Simulation summary

* Pb3Se4 in C2/m: LDA density of states within about 0.2 eV of the Fermi level 0.543 states/eV per atom
* Fe2AlB2 MAB phase: LDA calculated band gap 0.00 eV; vs observed: band gap = 0 eV (metallic, no gap)
* ordered Hf0.5Zr0.5GeO4 in P-42m: LDA (remark: doubtful: it includes the strain energy of another functional's geometry) formation energy -2.82 eV per atom
* CuGa3As2Se2 in P-4m2: rev-vdW-DF2 volume 22.8 Å³ per atom
* ordered Cd0.375Zn0.625S0.75Te0.25 in P3m1, +1.6% biaxial strain in the (0001) plane: PBEsol calculated band gap 0.31 eV
* TlSbSeTe in R3m: r²SCAN volume 31.6 Å³ per atom
* La2ZnSi in P4/mmm: PBEsol calculated band gap 0.00 eV
* Ti2RuNiBi2 in I-42d: HSE12s calculated smallest direct gap 0.628 eV
* ordered Al0.25Ga0.75P0.5As0.5 in R3m: r2SCAN+D3(BJ) (remark: doubtful: it includes the strain energy of another functional's geometry) formation energy -0.51 eV per atom
* GdVO4 in P4/nbm: HSE06 magnetic moment 1.17 μB per atom
* MnGaGe in P4/nmm, -2% biaxial strain in the (001) plane: r²SCAN magnetic moment 0.77 μB per atom; vs observed: unstrained MnGaGe (Cu2Sb type, P4/nmm): saturation moment per atom = 0.553 μB
* KScSe2 in P3m1: PBEsol (remark: doubtful) electron effective mass 0.96 electron masses